Simulation summary

formula & symmetry & case & experiment & theory & result \\
\hline
orthorhombic MgBeO$_{2}$ & Pna2$_{1}$ & - & - & r2SCAN & modulus of rigidity (G) 81 GPa; E 209 GPa \\
ikunolite (Bi$_{4}$S$_{3}$) & - & (0001) surface plane & - & rev-vdW-DF2 & surface energy γ 0.2 J m⁻² \\
Pt6CdZn3 & P21/m & - & - & r2SCAN & magnetic moment 0.0 μB/atom \\
cation-ordered rock-salt Li$_{3}$NbO$_{4}$ & - & - & - & r2SCAN & energy of the self-trapped electron level below the conduction band edge 1.82 eV; electron self-trapping energy 0.64 eV \\
LaAu2 & P6/mmm & (10-11) surface & - & RPBE & E$_{ad}$ of N using RPBE -0.17 eV \\
Ruddlesden-Popper Ba$_{2}$ZrO$_{4}$ & - & - & - & r2SCAN & high-frequency dielectric constant ε$_{∞}$ (r2SCAN) 4.15 \\
monoclinic Ga$_{4}$SnO$_{8}$ & C2/m & - & - & r2SCAN+rVV10 & m*$_{DOS}$,e 0.28 m_0; DOS effective mass m$_{d}$* for holes 7.11 m_0; minimum CB to CB+1 separation ΔE$_{min}$ around the CBM 2.86 eV; electron effective mass in the lightest direction 0.27 m_0; effective electron mass m$_{n}$* in the direction of largest mass 0.31 m_0; magnitude of the exchange splitting of the conduction band edge 0.00 eV \\
tetragonal ThTiO$_{4}$ & I4$_{1}$/a & - & - & r2SCAN+rVV10 & theoretical density 7.33 g cm⁻³; formation energy with respect to competing phases 21 meV per atom; cohesive energy E$_{c}$ 7.57 eV per atom \\
orthorhombic Lu$_{3}$NbO$_{7}$ & C222$_{1}$ & - & - & r2SCAN & magnetic moment 0.0 μB/atom \\
monoclinic KGa(SO$_{4}$)$_{2}$ & C2/m & - & - & r2SCAN & volume per atom 13 Å3/atom \\
La2ZrO5 & Pnma & - & - & HSE06 & volume per atom 16 Å3/atom \\
monoclinic K$_{2}$Sr$_{3}$Br$_{8}$ & C2/m & - & - & r2SCAN & magnetic moment 0.0 μB/atom \\
monoclinic La$_{2}$HgO$_{4}$ & C2/m & - & - & r2SCAN & magnetic moment 0.0 μB/atom \\
tetragonal LiCu$_{2}$TaSe$_{4}$ & P-42m & - & - & a fit to the RPA's screening (on r2SCAN's bands) & screening wave vector 1.19 Å⁻¹ \\
Bi2MoO6 & Aea2 & interstitial Na & - & the study of a defect (r2SCAN, against HSE06's band edges, with one trapped carrier's self-interaction removed) & ΔH$_{f}$ of the defect at E$_{F}$ = E$_{VBM}$ + E$_{g}$/2 in its most favorable growth limit 0.99 eV; interstitial formation energy at mid-gap (elemental reference) -1.18 eV \\
tetragonal YZnAsO & P4/nmm & - & band gap 1.9 eV (optical) & HSE06 & computed band gap 1.8 eV \\
orthorhombic ScCrO$_{3}$ & Pnma & - & - & r2SCAN (on a learned potential's structures, which DFT didn't relax again where its forces were small, with any size correction from that potential's own relaxations) & copper interstitial migration energy along the most favorable pathway 0.331 eV \\
rhombohedral K$_{3}$CuS$_{2}$ & R-3c & - & - & an optimally tuned hybrid with spin-orbit coupling & computed band gap 4.5 eV \\
orthorhombic ZnTiN$_{2}$ & Pna2$_{1}$ & elements: metals & - & r2SCANh & minimum site-exchange energy of two unlike atoms 0.80 eV \\
Nd2SiS & I41/amd & (001) surface & - & r2SCAN+rVV10 & vacuum work function 3.6 eV \\
cubic Ba$_{3}$Hg$_{3}$Bi$_{4}$ & I-43d & - & - & r2SCAN+rVV10 & volume per atom 33 Å3/atom \\
tetragonal CaThV$_{2}$O$_{8}$ & I-4m2 & - & - & r2SCAN & volume per atom 14 Å3/atom \\
cubic Ti$_{2}$TcOs & Fm-3m & - & - & r2SCAN+rVV10 & magnetic moment 0.0 μB/atom \\
orthorhombic TbPdSn & Pnma & - & - & r2SCAN & B$_{0}$ 101 GPa \\